| Formula | Symmetry | Method | Longitudinal wave velocity of the polycrystalline aggregate [km/s] | Transverse wave speed cT in a polycrystalline solid [km/s] | Debye temperature from elastic constants [K] | measured |
|---|---|---|---|---|---|---|
| ZrNbMo2Cr4C4 | I4mm | hybrid DFT (HSE06) | 8.094 | 4.646 | 685.3 | - |
| ordered Mg0.75Cd1.25Si | P-43m | DFT (PBEsol) | 4.703 | 2.569 | 307.9 | - |
| cubic BZO | Pm-3m | DFT (LDA) | 6.978 | 4.010 | 546.7 | Debye temperature = 544 K (from elastic constants, ultrasonic pulse echo) |
| In3GaBP2As3 | C2 | MACE-MPA-0 (machine-learned potential) | 4.516 | 2.362 | 273.7 | - |
| MnGaAl | Amm2 | DFT (PBEsol) | 6.279 | 3.745 | 496.1 | - |
| ordered Sn0.25Si0.25Ge0.5Se2 | C2 | DFT (PBEsol) | 2.610 | 1.504 | 164.6 | - |
| TiVFeCo | F-43m | SevenNet-0 (machine-learned potential) | 5.510 | 2.055 | 297.5 | - |
| Hf2ZrVMn2Si4 | Cm | DFT (PBEsol) | 6.090 | 3.413 | 458.8 | - |
| Pt3In8Ga | Pm-3m | MACE-MPA-0 (machine-learned potential) | 3.294 | 1.668 | 195.4 | - |
| Ba2HfNbO6 | Fm-3m | MACE-MPA-0 (machine-learned potential) | 5.979 | 3.311 | 448.7 | - |
| B1 calcium polonide | - | GAM | 3.034 | 1.761 | 173.7 | - |
| Y4InSeS2 | I-4m2 | hybrid DFT (HSE06) | 5.101 | 2.963 | 339.4 | - |